Calculated properties

Ba4BiInO8 (Cmmm) by r²SCAN → cell volume per atom 17.3 Å³ per atom
Ir3Y5 (P63/mcm) by r²SCAN → net magnetization 0.00 μB per atom
Sr2Ga3 (Immm) by the RPA on formation and cohesion (on r2SCAN's orbitals) → formation energy in the random phase approximation -0.393 eV/atom, cohesive energy in the random-phase approximation 2.64 eV/atom
AgCaF3 (R3c) by HSE → theoretical VBM–CBM gap 4.32 eV
melilite-type Ca2MgO7Si2 by r²SCAN → modulus of rigidity (G) 40 GPa, Young's modulus (Y) 107 GPa
BaO3 (Aea2), (031) surface plane by r²SCAN (remark: may be polar) → surface energy 0.69 J/m^2
H4Li2Mn (Cmmm) by r2SCANh → theoretical direct band gap 2.02 eV, calculated density 1.76 g/cm3, formation energy with respect to competing phases 0 meV per atom
MgFe2Cr3O8 (R3m) by derived from the RPA on the spins' coupling (on r2SCAN+U's orbitals) → EFM − E_AFM for the lowest antiparallel configuration (RPA) 44 meV per magnetic atom
CsN2 (Immm), (110) surface plane by r²SCAN → WF 1.11 eV
AsInSe3 (Cmc21) by rev-vdW-DF2 → cell volume per atom 24.9 Å³ per atom
LiNi3AlO5 (C2/m) by r2SCAN+U → modulus of rigidity (G) 115 GPa, Young's modulus (Y) 288 GPa
BaMgNa2O8P2 (P-3), (10-12) surface plane by r²SCAN → surface energy 0.87 J/m^2
tetragonal PdO (P42/mmc) by the RPA on formation and cohesion (on r2SCAN's orbitals) → cohesive energy in the random-phase approximation 3.58 eV/atom, formation energy in the random phase approximation -0.56 eV/atom; vs measured: cohesive energy 3.84 eV per atom (heats of formation), formation enthalpy -118.6 kJ/mol (298 K, static methods)
BaSe3Si (C2/m) by HSE → theoretical VBM–CBM gap 2.98 eV
Cs2O13V5 (I4mm) by r2SCAN+DMFT on the frontier bands at 600 K, paramagnetic → paramagnetic bandgap Eg from DMFT in the frontier-band subspace 1.78 eV, persistent on-site moment m_loc with the frontier bands treated in DMFT 1 Bohr magnetons
Se5SnTl2 (I4/mcm) by r2SCAN+rVV10 → calculated density 6.98 g/cm3, formation energy with respect to competing phases 22 meV per atom, energy of cohesion 3.05 eV/atom
matlockite-type BaBrF (P4/nmm) by HSE → theoretical direct band gap 6.06 eV; vs measured: optical gap 7.6 eV (excitation spectrum threshold)
H2O2Sr (Pnma) by r²SCAN → cell volume per atom 11.6 Å³ per atom
CaTi2O4-type Fe3O4, u: 6.2, double counting: following, bands: pbesol, kelvin: 600 by PBEsol+DMFT at 600 K with U = 6.2 eV → magnetic-ion share of the DMFT DOS at the gap edge where that share is smaller (0 if gapless or if a wide band sets the gap) 35 %
GaNi2 (P63/mmc), (10-12) surface plane, no spin by r²SCAN → surface energy 1.80 J/m^2
BiNa (P4/mmm) by r2SCAN+rVV10 → ΔHf -0.40 eV/atom; vs measured: formation enthalpy -15.6 kcal/mol (298 K)
Cd3O5Si (P4/nmm) by DD-RSH-CAM with spin-orbit coupling → theoretical VBM–CBM gap 3.72 eV
HfMoN (P4/nmm) by r²SCAN → ΔHf -1.28 eV/atom
thortveitite-type As2Mg2O7 by r²SCAN → incompressibility 116 GPa
Ta4NbRe3 (Pmmm) by r²SCAN → ΔHf -0.40 eV/atom
ordered Cd0.2Zn0.8S (P3m1), (11-21) surface plane by r²SCAN (remark: may be polar) → surface energy 0.51 J/m^2
Zr2GaN (P63/mmc) by the RPA on formation and cohesion (on r2SCAN's orbitals) → cohesive energy in the random-phase approximation 6.07 eV/atom
β-BiI, (100) surface plane by r2SCAN+rVV10 → E_vac − E_VBM 5.49 eV
BCa3O3Sb (P63/mmc) by HSE → theoretical VBM–CBM gap 2.89 eV
BaO6SrTi2 (P4/mmm) by r2SCAN+U → theoretical VBM–CBM gap 2.37 eV; vs measured: Ba0.5Sr0.5TiO3 (alloy, Pm-3m): optical gap 3.96 eV (film)
AgGaSe4Sn (I-4) by r²SCAN → net magnetization 0.00 μB per atom
Th4CSe3 (Cmmm) by r²SCAN → incompressibility 102 GPa